We ran DFT (LDA) on LaCo2Ge2 (I4/mmm) and found that its density of states within about 0.2 eV of the Fermi energy is 0.869 states/eV per atom. We ran revPBE on a two-dimensional crystal of CuGeO2 (on the lattice of CuSnO2) and found that its theoretical band gap E_g is 0.00 eV. We ran DFT-r2SCAN on Co2CrGa Heusler alloy and found that its single-crystal elastic constant C12 is 187.7 GPa, its single-crystal elastic constant C44 is 161.1 GPa, its maximum local spin moment is 1.654 μ_B and its Poisson's ratio ν_H in the Hill approximation is 0.310. When Mg4O7Te (F-43m) (-1.2% biaxial strain in the (001) plane) is calculated with HSE06@PBE, the theoretical E_g (direct) is 2.453 eV. We ran DFT-PBEsol on HfTiN2 (P4/mmm) (+1% biaxial strain in the (001) plane) and found that its V/N is 10.6 Å³ per atom. We ran DFT (LDA) on TiBi2S6 (Fdd2) (+1.5% biaxial strain in the (001) plane) (remark: doubtful: it relaxed to a cell whose proportions differ from the given one's by over 8%) and found that its theoretical band gap E_g is 0.66 eV. We ran DFT (LDA) on Ru2PtNi (P3m1) (-1.5% biaxial strain in the (0001) plane, other dimensions held) (remark: doubtful: the k-mesh, or the interpolation on it, may be too coarse) and found that its density of states within about 0.2 eV of the Fermi energy is 1.257 states/eV per atom. When AuSn2Bi2 (C222) is calculated with SevenNet-l3i5 (machine-learned potential) (remark: without LO-TO splitting), the ω_max(Γ) is 97 1/cm. We ran PBE+D3(BJ) on AlGaIn2SSe3 (P3m1) (-0.8% uniaxial strain along [1-100]) and found that its theoretical E_g (direct) is 0.691 eV. We ran PET-MAD-S 1.6 (machine-learned potential) on Ba2Cu3LuO6 (P4/mmm) (-2.4% biaxial strain in the (001) plane) and found that its E_strain is 16.61 meV atom⁻¹ and its mean in-plane stress σ_∥ (positive = tensile) is -7.856 GPa. We ran LAK on HfTiVN3 (C2/m) (remark: doubtful: it includes the strain energy of another functional's geometry) and found that its relative energy E_rel (reference: Imm2 ordering) is 10.11 meV atom⁻¹. We ran PET-OMAD-S (machine-learned potential) on ordered W0.75Mo0.25O3 (P4) (-3% biaxial strain in the (001) plane) and found that its V/N is 13.0 Å³ per atom. When orthorhombic La2O7Ti2 (Cmc21) (-0.75% biaxial strain in the (001) plane) is calculated with DFT-PBE, the V/N is 12.9 Å³ per atom. Experimentally, unstrained La2O7Ti2 (P21) has a volume of 12.65 Å³/atom (diffraction). When IrMg3 (P63/mmc) (+4.5% biaxial strain in the (0001) plane, other dimensions held) is calculated with DFT-PBEsol, the density of states within about 0.2 eV of the Fermi energy is 0.373 states/eV per atom, the E_strain is 44.28 meV atom⁻¹ and the mean in-plane stress σ_∥ (positive = tensile) is 7.707 GPa. We ran DFT (LDA) on Al2PSb (R3m) (-2.4% biaxial strain in the (11-20) plane) and found that its V/N is 23.5 Å³ per atom. When CdO14P4V2 (P-1) is calculated with PBEsol+U, the maximum local spin moment is 1.869 μ_B. When O6V2Zn (C2) (+1.6% biaxial strain in the (001) plane) is calculated with DFT-PBE (remark: doubtful: this method may have relaxed the cell to another structure than the given one), the theoretical E_g (direct) is 2.488 eV. In the lab, unstrained O6V2Zn (C2/m) shows a smallest direct gap of 2.6 eV (powder, diffuse reflectance). We ran CHGNet 0.3.0 (machine-learned potential) on FeO2Sr (P4/mmm) and found that its K_0 is 78 GPa. We ran HSE06@PBE on LuInGa2O6 (P-3m1) (-2% biaxial strain in the (0001) plane) and found that its theoretical E_g (direct) is 4.162 eV. When CdMg6O8Zn (P2/m) (+1.5% biaxial strain in the (010) plane) is calculated with WC, the theoretical E_g (direct) is 2.578 eV. We ran DFT-PBEsol on GeSb2Te4 (R-3m) (+1% biaxial strain in the (10-10) plane) (remark: doubtful) and found that its density of states within about 0.2 eV of the Fermi energy is 0.327 states/eV per atom. When AlPtW6 (Pm-3) is calculated with DFT-PBEsol, the density of states within about 0.2 eV of the Fermi energy is 0.422 states/eV per atom. We ran DFT-PBEsol on PdCoOS (R3m) and found that its formation energy is -0.59 eV/atom. We ran DFT-PBEsol on BFe (Pnma) (-4.5% uniaxial strain along [100], other dimensions held) and found that its density of states within about 0.2 eV of the Fermi energy is 0.808 states/eV per atom, its electron spin polarization in an energy window around E_F is -82.43 %, its maximum local spin moment is 1.075 μ_B, its E_strain is 21.40 meV atom⁻¹ and its σ_uniaxial (tensile > 0) is -19.87 GPa. When unstrained BFe (Pnma) is measured, the ordered moment is 1.1 μB (for Fe, 4 K, magnetisation). We ran GW (G0W0@LDA) on rhombohedral BaO3Ti (R3m) (+1.6% uniaxial strain along [0001]) and found that its theoretical E_g (direct) is 4.512 eV. Experiment gives unstrained BaO3Ti (tetragonal, P4mm) a smallest direct gap of 3.05 eV (single crystal, 298 K, from k^2 extrapolation, optical absorption edge). We ran DFT-r2SCAN on Al5Cu2Ni2Rh (Cm) (+4.5% shear strain between [001] and [010]) and found that its theoretical band gap E_g is 0.00 eV. When hcp Ag (P63/mmc) is calculated with DFT-r2SCAN, the V/N is 17.4 Å³ per atom. Experiment gives it a volume of 17.81 Å³/atom (diffraction). When NbAs (I41md) is calculated with AM05, the softest optical mode frequency at q = 0 (negative if unstable) is 145.9 1/cm. We ran HSE06@PBE on ORuS (Pmn21) (-1.6% biaxial strain in the (001) plane) and found that its theoretical E_g (direct) is 2.787 eV. When C2SiTi (R3m) is calculated with PET-MAD-S 1.6+D3(BJ) (machine-learned potential), the single-crystal elastic constant C44 is 66.10 GPa and the Poisson's ratio ν_H in the Hill approximation is 0.272. When a sheet of Bi2Te2S (+2% biaxial strain in its plane) is calculated with PBE0@PBE, the E_vac − E_CBM is 4.46 eV. We ran DFT-r2SCAN on NbO5Ta (Pmc21) (-1.5% biaxial strain in the (001) plane) and found that its E_strain is 2.876 meV atom⁻¹ and its mean in-plane stress σ_∥ (positive = tensile) is -1.353 GPa.